Computed values

Formula & Symmetry & Case & Functional & Remark & Result & measured \\
\hline
ordered PtS$_{0.5}$Se$_{0.75}$Te$_{0.75}$ & No. 156 & $\mathrm{P_{Te}}$ center (site 2 of 3), on 1 of 9 sublattice sites & PBE+D3(BJ) & - & electronic DOS in a window of about ±0.4 eV centered on the Fermi energy 0.298 states/eV per atom & - \\
ordered Sn$_{0.5}$Si$_{0.5}$O$_2$ & No. 65 & (010) surface plane, 9.7 Å thick film & LDA & - & E$_{vac}$ − E$_{CBM}$ 6.08 eV & - \\
tetragonal WSi2 & I4/mmm & neutral W vacancy, 27-atom cell & PBE & - & electronic DOS in a window of about ±0.4 eV centered on the Fermi energy 0.163 states/eV per atom & - \\
ordered Al$_{0.25}$In$_{0.75}$Se & No. 1 & free-standing 2D crystal, 2-layer stack & PBE0@PBE & doubtful & E$_{vac}$ − E$_{CBM}$ 3.28 eV & - \\
SnPbGe2 & R3m & (11-20) surface, 8.9 Å film & LDA & - & E$_{surf}$ 0.84 J/m^2 & - \\
GeSiN2O & Cm & neutral Si-on-Ge antisite, 30-atom cell, from the pure elements & PBEsol & - & formation enthalpy -2.72 eV & - \\
ordered TiPtSi$_{0.75}$Ge$_{0.25}$ & No. 215 & - & MACE-MPA-0 (machine-learned potential) & - & atomic volume 17.3 Å3/atom & - \\
orthorhombic-I hafnium oxide & No. 61 & (001) surface plane, 5.0 Å thick film & HSE06@PBE & - & theoretical E$_g$^dir 5.017 eV & bulk HfO2 (monoclinic, P21/c): smallest direct gap = 5.61 eV (powder, 300 K, diffuse reflectance) \\